MgZn2O3 (space group Cm), Cm order with 50% unlike pairs; LDA; density: 4.928 g/cm³; mean distance to the nearest neighbour: 1.944 Å; lattice constant a: 11.62 Å; lattice constant b: 3.219 Å; lattice constant c: 7.554 Å; β of the conventional cell: 104.4 °
RuFe6 (space group No. 12), +3% axial strain in the [010] direction; r²SCAN; density of states within about 0.2 eV of the Fermi level: 0.629 states/eV per atom; spin polarisation near the Fermi level: -13.35 %; largest spin moment on one atom: 2.741 μB
Co (space group Fm-3m); PBEsol; density of states within about 0.2 eV of the Fermi level: 1.185 states/eV per atom; mean Fermi velocity: 3.698 10⁵ m/s; spin polarisation near the Fermi level: -73.37 %; largest spin moment on one atom: 1.694 μB [experiment: Co (cubic close-packed (fcc), nanocrystalline, Fm-3m): ordered moment = 1.8 μB (film, 21.6 nm, for Co, 300 K, SQUID magnetometry)]
TiTaSi2 (space group No. 71), biaxially strained by +2% in the (010) plane; MACE-MPA-0 (machine-learned potential); energy relative to the unstrained cell: 10.75 meV/atom; mean in-plane stress, positive in tension: 5.193 GPa
PtPdGeSi (space group Pm); PET-OMat-S (machine-learned potential) (remark: without LO-TO splitting); highest zone-center phonon frequency: 367 cm⁻¹
ruthenarsenite (RuAs); AM05; density of states within about 0.2 eV of the Fermi level: 0.730 states/eV per atom
AgAu4In (space group No. 187); PBEsol; density: 15.74 g/cm³; mean distance to the nearest neighbour: 2.727 Å; lattice constant a: 4.677 Å; lattice constant c: 5.627 Å; mean distance from the Au site to its first shell of neighbours: 2.966 Å
ordered MgS0.5Se0.5 (space group No. 115); r²SCAN+D3(BJ); bulk modulus: 58 GPa
ZrSF2 (space group P4/mmm); AM05; volume: 21.2 Å³ per atom
beta-quartz SiO2; LDA (remark: doubtful: it includes the strain energy of another functional's geometry); formation energy: -3.21 eV per atom [experiment: SiO2 (P3221): formation enthalpy = -910.6 kJ/mol (298.15 K, CODATA key value)]
antiperovskite Ca3AuN; LDA; density of states within about 0.2 eV of the Fermi level: 0.507 states/eV per atom
GeBiSbTe4, nanosheet, +1.5% uniaxial strain along the shortest lattice vector; r²SCAN (remark: doubtful: the k-points may have missed a band edge, or a crossing of bands); theoretical band gap: 0.96 eV